First-principles data

| Crystal | Symmetry | Method | Result | lab value |
|---|---|---|---|---|
| sursassite Mn₂Al₃Si₃O₁₁(OH)₃ | - | SCAN | lattice constant a 8.625 Å; lattice constant b 5.733 Å; lattice constant c 9.657 Å; cell angle β 109.17 degrees | - |
| orthorhombic ZnSb | Pbca | OFR2 | lattice constant a 6.156 Å; lattice constant b 7.656 Å; lattice constant c 8.046 Å | a = 6.162 Å (orthorhombic ZnSb, single crystal, 9 K, single-crystal XRD, on the paper's own axes) |
| YbPO₄ | I4₁/amd, tetragonal | LAK | lattice constant a 6.862 Å; lattice constant c 6.009 Å | a = 6.824, c = 5.98 Å (zircon) |
| NbI₅ | P1̄, triclinic | hybrid DFT (HSE06) | lattice constant a 7.571 Å; lattice constant b 8.112 Å; lattice constant c 10.771 Å; cell angle α 109.73 degrees; cell angle β 91.35 degrees; cell angle γ 115.62 degrees | a = 7.591, b = 10.322, c = 6.977 Å (X-ray diffraction, on the paper's own axes) |